First-principles data

Formula; Symmetry; System; observed; Method; Result
AgBS2; I-42d, No. 122; -1% biaxial strain parallel to (001); -; PET-OMat-S+D3(BJ) (machine-learned potential); V/N 15.6 A^3/atom
PdNiGe; P4/nmm; -1.5% biaxial strain in the (110) plane; -; PET-OMAD-S (machine-learned potential); lowest zone-centre optic mode frequency (negative when imaginary) 85.25 cm⁻¹
CuPt; P4mm, No. 99; -; -; PBEsol; E_form -0.09 eV/atom
Au4Ga3Hf4In; P-43m, No. 215; under 3 GPa; -; PBEsol; calculated VBM–CBM gap 0.53 eV
Cs2F4Sr; I4/mmm, No. 139; -1% biaxial strain parallel to (001); -; HISS+SOC; "calculated direct gap E_g,dir 8.745 eV; elastic strain energy 1.085 meV per atom; mean biaxial stress (tension positive) -0.743 GPa"
RbKSb2F8; C2; -; -; PBEsol; electron effective mass 1.62 mₑ
A15 PtTi3; -; under 1.5 GPa; PtTi3 (Pm-3n) at ambient pressure: volume = 15.91 Å³/atom (diffraction); PBEsol; V/N 15.3 A^3/atom
BaCdNi2; R-3m, No. 166; -; -; HSE06; V/N 23.0 A^3/atom
Pb5Rh4Sn3; P-43m, No. 215; +1.2% [110] uniaxial strain; -; SevenNet-l3i5 (machine-learned potential); "elastic strain energy 0.390 meV per atom; uniaxial stress σ (positive in tension) 0.437 GPa"
SSc2; P-3m1, No. 164; -; -; PBEsol; lowest zone-centre optic mode frequency (negative when imaginary) 179.8 cm⁻¹
LiMgNaTe2; I-4m2, No. 119; -; -; LDA; hole conductivity effective mass (directional harmonic mean) 0.577 mₑ
InZnZr; P63/mmc, No. 194; -; -; PET-OMAD-S (machine-learned potential); E_form -0.21 eV/atom